DFT results

r2SCAN + spin-orbit coupling predicts that half-Heusler CoSnV (remark: The undoped crystal's own electrons and holes change the coefficient by 10 μV/K or more up to 10¹⁸ per cm³ at 600 K and up to 10¹⁹ at 900 K, and the second set's often at heavier doping and lower temperature too. Those values hang on the gap, and on giving electrons and holes the same relaxation time) has a undoped conductivity over relaxation time (600 K) of 0.0062 ×10¹⁸ per Ω m s and a undoped conductivity over relaxation time (900 K) of 0.17 ×10¹⁸ per Ω m s. r2SCAN + spin-orbit coupling predicts that electrons in CdGeO3 ilmenite (space group R-3) has a highest power factor over relaxation time (300 K) of 2.0 ×10¹⁰ W/(m K² s), a highest power factor over relaxation time (600 K) of 5.4 ×10¹⁰ W/(m K² s) and a highest power factor over relaxation time (900 K) of 9.8 ×10¹⁰ W/(m K² s). r2SCAN + spin-orbit coupling gives n-type carriers in Cu<sub>2</sub>SeSiTe<sub>2</sub> (space group Cmc2<sub>1</sub>) (remark: The undoped crystal's own electrons and holes change the coefficient by 10 μV/K or more up to 10¹⁹ per cm³ at 600 K and up to 10²⁰ at 900 K, and the second set's often at heavier doping and lower temperature too. Those values hang on the gap, and on giving electrons and holes the same relaxation time. r2SCAN usually makes a gap too narrow. HSE06 gives these bands a gap of 0.94 eV) a Seebeck coefficient at 300 K (doping 1e+18 per cm³) of -513 μV/K, a Seebeck coefficient at 300 K (doping 1e+19 per cm³) of -318 μV/K, a Seebeck coefficient at 300 K (doping 1e+20 per cm³) of -144 μV/K and a Seebeck coefficient at 300 K (doping 1e+21 per cm³) of -41 μV/K. r2SCAN gives BaGdF5 (space group C2/c) (at 300 K) a lattice thermal conductivity of 2.0 W/(m K), an isotopically pure lattice thermal conductivity of 2.0 W/(m K), a lattice thermal conductivity in 100 nm grains of 1.7 W/(m K), a lattice thermal diffusivity of 0.83 mm²/s, an isochoric heat capacity of 2.42 MJ/(m³ K) and a heat capacity weighted anharmonic linewidth percent of frequency of 4.0. HSE06 predicts that NaN3 (space group C2/m) has an electronic permittivity of 2.33, a refractive index of 1.53, a birefringence of 0.426, a reflectance below the gap of 0.043 and an electronic polarisability of 4.10 Å³ per formula unit. As measured, NaN3 (R-3m) has an electronic permittivity of 2.2, a refractive index of 1.52 (along c) and a size of the birefringence of 0.36 (at 589 nm). HSE06 gives the Ta(4f7/2) photoemission peak of ditantalum silicide (space group I4/mcm) a binding energy from the Fermi level of 22.35 eV. r2SCAN gives scandium tantalate (space group Pnc2) a largest shear thickness coupling k2 of 20.7 %, a largest clamped film e31f of 2.03 C/m² and a largest harvesting figure of 17.0 GPa. r2SCAN gives Cu<sub>2</sub>S<sub>2</sub>SiTe<sub>2</sub>Zn (space group C2) an electron Frohlich coupling of 0.208, an electron polaron binding of 6.7 meV, an electron polaron mass of 0.18 m_e, a hole Frohlich coupling of 0.483, a hole polaron binding of 16 meV and a mean longitudinal polar phonon of 32 meV. r2SCAN predicts that ScZr3O (space group Pm-3m) has a phonon energy below which half of the resistivity at 77 K lies of 16 meV. r2SCAN+U predicts that FeLiO<sub>10</sub>Se<sub>4</sub> (space group Pnc2) (T/K = 300) has a lattice thermal conductivity of 1.7 W/(m K), an isotopically pure lattice thermal conductivity of 1.7 W/(m K), a lattice thermal conductivity in 100 nm grains of 1.4 W/(m K), a lattice thermal diffusivity of 0.71 mm²/s, an isochoric heat capacity of 2.42 MJ/(m³ K) and a heat capacity weighted anharmonic linewidth percent of frequency of 3.4. r2SCAN gives La<sub>5</sub>N<sub>6</sub>Y (space group C2/m) a nearest neighbours (Y–N) of 2.53 Å and a nearest neighbours (La–N) of 2.58 Å. r2SCAN+U gives CrInO<sub>4</sub> (space group Cmcm) a rms displacement along one axis at 0 K (In) of 0.036 Å, a rms displacement along one axis at 0 K (Cr) of 0.039 Å and a rms displacement along one axis at 0 K (O) of 0.059 Å. r2SCAN gives Ca<sub>2</sub>N<sub>2</sub>Pt (space group I4/mmm) (T/K = 300) a median free path (heat carriers) of 59 nm, a median speed (heat carriers) of 2.6 km/s and a median lifetime (heat carriers) of 24 ps. r2SCAN+rVV10 and r2SCAN predicts that gallium dibromide (space group Pnna) has an electron Frohlich coupling of 5.10, an electron polaron binding of 73 meV, an electron polaron mass of 2.7 m_e and a mean longitudinal polar phonon of 13 meV. r2SCAN + spin-orbit coupling predicts that TiRhAs (space group Pnma) (remark: The undoped crystal's own electrons and holes change the coefficient by 10 μV/K or more up to 10²¹ per cm³ at 300 K, up to 10²¹ at 600 K and up to 10²¹ at 900 K, and the second set's often at heavier doping and lower temperature too. Those values hang on the overlap, and on giving electrons and holes the same relaxation time. r2SCAN can close a real gap. HSE06 gives these bands no gap) has a undoped Seebeck coefficient with scattering by density of states (300 K) of -41 μV/K, a undoped Seebeck coefficient with scattering by density of states (600 K) of -37 μV/K and a undoped Seebeck coefficient with scattering by density of states (900 K) of -26 μV/K. r2SCAN+U predicts that MoO<sub>6</sub>V<sub>3</sub> (space group R3) has a highest phonon frequency of 671 cm-1, a mean phonon frequency of 368 cm-1, a Debye temperature of the mean phonon frequency of 707 K, a widest phonon gap of 13 cm-1, a zero point energy of 68.5 meV/atom and an isochoric specific heat at 298 K of 0.550 J/(g K). r2SCAN+U predicts that Al<sub>2</sub>FeO<sub>8</sub>Te (space group Cmmm) (T/K = 600) has a lattice thermal conductivity within one 100 nm grain (a) of 12 W/(m K), a lattice thermal conductivity within one 100 nm grain (b) of 6.8 W/(m K) and a lattice thermal conductivity within one 100 nm grain (c) of 15 W/(m K). r2SCAN gives beta-molybdenum digermanide (space group I4/mmm) a thermal expansion at 300 K (a) of 8.2 ppm/K, a thermal expansion at 300 K (b) of 8.2 ppm/K and a thermal expansion at 300 K (c) of 11.8 ppm/K. HSE06 + spin-orbit coupling gives n-type carriers in C<sub>6</sub>H<sub>3</sub>CsN<sub>2</sub>O<sub>6</sub> (space group P-1) a Seebeck coefficient at 600 K (doping 1e+18 per cm³) of -712 μV/K, a Seebeck coefficient at 600 K (doping 1e+19 per cm³) of -513 μV/K, a Seebeck coefficient at 600 K (doping 1e+20 per cm³) of -314 μV/K and a Seebeck coefficient at 600 K (doping 1e+21 per cm³) of -109 μV/K. r2SCAN + spin-orbit coupling predicts that Bi<sub>2</sub>Ca<sub>2</sub>Se<sub>5</sub> (space group P-3m1) (remark: The undoped crystal's own electrons and holes change the coefficient by 10 μV/K or more up to 10¹⁸ per cm³ at 600 K and up to 10¹⁹ at 900 K, and the second set's often at heavier doping and lower temperature too. Those values, of which some even have their sign reversed, hang on the gap, and on giving electrons and holes the same relaxation time. r2SCAN usually makes a gap too narrow. HSE06 gives these bands a gap of 0.72 eV) has a undoped conductivity over relaxation time (300 K) of 3.2e-05 ×10¹⁸ per Ω m s, a undoped conductivity over relaxation time (600 K) of 0.014 ×10¹⁸ per Ω m s and a undoped conductivity over relaxation time (900 K) of 0.13 ×10¹⁸ per Ω m s. r2SCAN predicts that MgS<sub>4</sub>Y<sub>2</sub> (space group Cmc2<sub>1</sub>) has an electron Frohlich coupling of 1.47, an electron polaron binding of 61 meV, an electron polaron mass of 0.68 m_e, a hole Frohlich coupling of 1.82, a hole polaron binding of 77 meV and a hole polaron mass of 1.1 m_e. HSE06 + spin-orbit coupling gives holes in the valence band of BaIn<sub>4</sub>Ir (space group Pmma) a Seebeck coefficient at 600 K (doping 1e+18 per cm³) of 10 μV/K, a Seebeck coefficient at 600 K (doping 1e+19 per cm³) of 10 μV/K, a Seebeck coefficient at 600 K (doping 1e+20 per cm³) of 10 μV/K and a Seebeck coefficient at 600 K (doping 1e+21 per cm³) of 10 μV/K. r2SCAN+U gives AgNiAlF6 (space group P-31c) (at 300 K) a lattice thermal conductivity (a) of 2.7 W/(m K), a lattice thermal conductivity (b) of 2.7 W/(m K) and a lattice thermal conductivity (c) of 1.1 W/(m K). r2SCAN+U and PBEsol+U predicts that Sr4Fe4O11 (space group Cmmm) has a highest polar longitudinal frequency of 701 cm-1. HSE06 predicts that neodymium nitride (space group Fm-3m) has a undoped conductivity over relaxation time (300 K) of 5.8e-05 ×10¹⁸ per Ω m s, a undoped conductivity over relaxation time (600 K) of 0.045 ×10¹⁸ per Ω m s and a undoped conductivity over relaxation time (900 K) of 0.56 ×10¹⁸ per Ω m s. r2SCAN gives MgO (space group P63mc) (remark: without LO-TO splitting) a top optical phonon of 666 cm-1. When MgO (rocksalt, Fm-3m) is measured, the highest zone-centre phonon is 401 cm⁻¹ (powder, IR absorption). r2SCAN and r2SCAN+rVV10 gives BaSSeSr (space group R3m) (remark: signs depend on the cell's orientation) a Pockels coefficient (r51) of 0.15 pm/V, a Pockels coefficient (r13) of 0.09 pm/V, a Pockels coefficient (r22) of -0.05 pm/V and a Pockels coefficient (r33) of -0.02 pm/V. r2SCAN gives Ge<sub>3</sub>Si (space group P-4m2) (T/K = 300) a lattice thermal conductivity of 55 W/(m K), an isotopically pure lattice thermal conductivity of 64 W/(m K), a lattice thermal conductivity in 100 nm grains of 17 W/(m K), a lattice thermal diffusivity of 33 mm²/s, an isochoric heat capacity of 1.68 MJ/(m³ K) and a heat capacity weighted anharmonic linewidth percent of frequency of 0.33. r2SCAN + spin-orbit coupling predicts that SSe<sub>4</sub>Zn<sub>5</sub> (space group P3m1) has a undoped conductivity over relaxation time (a, 900 K) of 4.7e-05 ×10¹⁸ per Ω m s. r2SCAN + spin-orbit coupling predicts that n-type carriers in cation-ordered wurtzite N<sub>4</sub>WZn<sub>3</sub> has a Seebeck coefficient at 300 K (doping 1e+18 per cm³) of -639 μV/K, a Seebeck coefficient at 300 K (doping 1e+19 per cm³) of -443 μV/K, a Seebeck coefficient at 300 K (doping 1e+20 per cm³) of -261 μV/K and a Seebeck coefficient at 300 K (doping 1e+21 per cm³) of -115 μV/K. r2SCAN gives Sr2GeS8O28 (space group P21/c) a static permittivity of 5.2. r2SCAN gives Ge<sub>3</sub>Mg<sub>2</sub>O<sub>8</sub> (space group C2/m) a mean phonon frequency (Mg) of 318 cm-1, a mean phonon frequency (Ge) of 289 cm-1 and a mean phonon frequency (O) of 507 cm-1.